DFT results

## Zr2Co2NiCuAl2 (space group P-4m2), no spin
r²SCAN results
energy of formation: -0.43 eV/atom

## NiMn4O8 (space group C2/m)
a test of r2SCAN+U's magnetic order (no splitting calculated) results
remark: not an altermagnet
mean altermagnetic splitting in HSE06: 0.000 eV

## Mn3Co3Ga2 (space group Pmmm)
r²SCAN results
energy of formation: -0.21 eV/atom

## ZnZrTe3 (space group Pnma)
r2SCAN+rVV10 results
net moment: 0.00 μB/atom

## MgIn (space group I4_1/a)
r²SCAN results
volume: 23.9 Å³/atom
observed: MgIn (P4/mmm): volume 23.03 Å³/atom (diffraction)

## As2O3(100) (space group Pna2_1)
r2SCAN+rVV10 results
ionization energy: 6.16 eV

## ZnGaAlAs2S (space group Imm2)
HSE results
calculated band gap: 1.27 eV

## Fe6AlGe (space group P4/mmm), (113) surface
r²SCAN results
work function: 4.52 eV